Simulation summary

Bi1 I1 Se1(010) slab (space group Pnma), 6.3 Å film / DFT (LDA) / calculated min. direct gap 1.343 eV; vs measured: Bi1 I1 Se1 (Pnma): smallest direct gap 1.39 eV (film, room-temperature photoluminescence peak)
ZrO2 (space group P42/nmc), (101) surface, 5.9 Å film / hybrid DFT (HSE06) / calculated min. direct gap 5.558 eV; vs measured: ZrO2 (tetragonal, P42/nmc): smallest direct gap 5.87 eV (film, nanostructure, 5 nm layers in Al2O3 nanolaminate, Al2O3 absorption subtracted, optical transmission and reflection)